Simulation summary

formula, space group, system, measured, method, remark, result
BaThPd2P2, P63/mmc, -, -, r²SCAN, "only rough, in a semimetal", second-highest principal plasma energy divided by the highest 1
BrCaSi, P3̄m1, -, -, r2SCAN+rVV10, -, volume 25.9 Å³/atom
AlB2-type BaGa₂, P6/mmm, -, -, GGA-PBEsol, -, "smallest principal value of the phonon-limited resistivity tensor at room temperature 96.76 μΩ cm; ratio of the largest to the smallest principal resistivity 2.20; electron-phonon resistivity at 77 K in the Ziman approximation 24.46 μΩ cm; relative temperature coefficient of the electron-phonon resistivity, d(ln ρ)/dT, at room temperature 0.345 % per K; Drude relaxation time at room temperature 5.4 fs; Drude plasma frequency ωp from PBEsol 2.77 eV"
B₂Ca₃N₃, Cmmm, -, -, r²SCAN, -, total magnetic moment per atom 0.00 μB per atom
BaIn₃Zn, I4mm, -, -, r²SCAN, -, room-temperature resistivity 19.8 μΩ cm
layered CoLiO₂, R3̄m, -, "highest zone-centre phonon 595 cm⁻¹ (rhombohedral layered, Raman spectroscopy)", "r2SCAN+U, harmonic", -, "r2SCAN+U frequency of the lowest zone-center optical mode (imaginary reported as negative) 249 cm⁻¹; highest zone-centre mode frequency from r²SCAN+U, neglecting LO–TO splitting 616 cm⁻¹; lowest phonon frequency at cell-doubling wave vectors (r2SCAN+U, negative if imaginary) 88 cm⁻¹; wavenumber of the largest imaginary mode at the r²SCAN+U level (written as negative, 0 if absent) 0 cm⁻¹; highest r2SCAN+U phonon frequency 712 cm⁻¹; r²SCAN+U mean phonon frequency ⟨ω⟩ 434 cm⁻¹"
Te₂Tl, P3̄m1, -, -, r2SCAN+rVV10, -, total magnetic moment per atom 0.00 μB per atom
FeNiSn, P63/mmc, -, -, r²SCAN, -, maximum local magnetic moment 2.84 μB; volume magnetization μ0M 0.00 T; magnitude of the spin polarization at the Fermi level 0.0 %; energy of the lowest non-ferromagnetic order relative to the ferromagnetic state -35 meV per magnetic atom
PdSeTe, P3m1, -, -, r2SCAN+rVV10, -, photon-energy span of the hyperbolic band 0.00 eV; C* value in CIELAB colour space 2; lightness L* 90; CIELAB a* -1; yellowness (b*) 2; minimum ħω_p over polarizations 4.66 eV
CdI₄Pb, C2/m, -, -, HSE, -, calculated Eg 2.79 eV
AgCdI₆Sc, P1, -, -, r2SCAN+rVV10, -, calculated Eg 2.16 eV
Ti2IrH2, I4/mmm, -, -, r²SCAN, -, total magnetic moment per atom 0.00 μB per atom
Br₆Cs₂Ti, Fm3̄m, -, band gap 1.8 eV (quasi-direct), HSE, -, calculated Eg 2.71 eV
AsCuTe₂, P6₃mc, -, -, GGA-PBE, -, density 6.21 g/cm3; formation energy ΔEcp relative to the most competing phases 55 meV/atom; cohesive energy of the solid 2.81 eV per atom
AgCs₂I₅Pd, P4/mmm, start: HSE06, -, G₀W₀@HSE06, -, minimum direct G0W0 band gap (HSE06 starting point) 2.09 eV; Eg^dir − Eg (HSE06+G0W0) 0.75 eV
O₁₂Si₆Xe, R3̄, -, -, r²SCAN, -, density 2.51 g/cm3; formation energy ΔEcp relative to the most competing phases 9 meV/atom; cohesive energy of the solid 6.12 eV per atom